Crystal, Symmetry, System, Method, Remark, Result, experiment
4H-Ge, -, +2% biaxial strain in the (0001) plane, PW91, -, cell volume per atom 24.9 Å³/atom, unstrained Ge (Fd-3m): volume = 22.63 Å³/atom (diffraction)
CoZnCr4O8, F-43m, -, GGA-PBEsol, -, maximum site-projected spin moment 2.850 μ_B, -
CHfPbSn, P3m1, -, LDA, -, cell volume per atom 21.7 Å³/atom, -
O6Pb2SnZr, I4mm, -, GGA-PBEsol, -, hole effective mass (harmonic mean over directions) 0.656 m_e, -
ordered In0.5Al0.5N, P3m1, -, GGA-PBEsol, -, D_calc 5.458 g/cm3; average nearest-neighbour interatomic distance 1.954 Å; lattice parameter a 3.307 Å; unit cell dimension c 5.454 Å; average distance from the Al site to its first coordination shell 1.868 Å, -
cristobalite-type BO4P, -, -, GGA-PBE, -, shear modulus (VRH average) 60.85 GPa; Young's modulus (Voigt–Reuss–Hill average) 135.3 GPa; elastic stiffness coefficient c11 147.9 GPa; elastic stiffness coefficient c12 -37.24 GPa; elastic stiffness coefficient c13 43.79 GPa, -
NaLiNb2O6, R3, -, GGA-PBEsol, -, cell volume per atom 11.9 Å³/atom, -
Mo4S6TeSe, -, "sheet, +3% biaxial strain in its plane", GGA-PBEsol, doubtful, E_vac − E_CBM 4.81 eV, -
Al5InGa2Sb2As6, Pm, +2% uniaxial strain along [010], GGA-PBEsol, -, lattice parameter a 5.770 Å; b lattice parameter 4.223 Å; unit cell dimension c 16.55 Å; D_calc 4.457 g/cm3; average nearest-neighbour interatomic distance 2.495 Å; shortest center-to-vertex distance in the In coordination polyhedron 2.612 Å, -
rutile (O2Ti), -, -, LDA, without LO-TO splitting, highest phonon wavenumber at q = 0 (without LO–TO splitting) 816 cm-1, "highest zone-centre phonon = 826 cm⁻¹ (rutile, Raman)"
ordered Ge0.75Si0.25, P-6m2, "+3% uniaxial strain along [0001], other dimensions held", GGA-PBEsol, -, lowest zone-centre optic mode frequency (negative when imaginary) 52.68 cm-1, -
MoTi, Cmmm, -, LDA, doubtful: it includes the strain energy of another functional's geometry, ΔE relative to Pmm2 -7.09 meV/atom, -
MnP-type PtSi, -, -, GGA-PBEsol, -, maximum first-shell Pt–neighbour separation r_max 2.902 Å, -
Mo, Im-3m, -, r²SCAN, -, N(E) within ~0.2 eV of EF 0.545 states/eV per atom; Fermi velocity averaged over the Fermi surface 8.234 10⁵ m/s, -
ordered TaAs0.5P0.5, P-6m2, -, r²SCAN, without LO-TO splitting, highest phonon wavenumber at q = 0 (without LO–TO splitting) 370 cm-1, -
AsSe3Tl3, R3m, -2% biaxial strain in the (10-10) plane, GGA-PBE, -, theoretical electronic band gap 0.80 eV, unstrained AsSe3Tl3 (R3m): band gap = 1.3 eV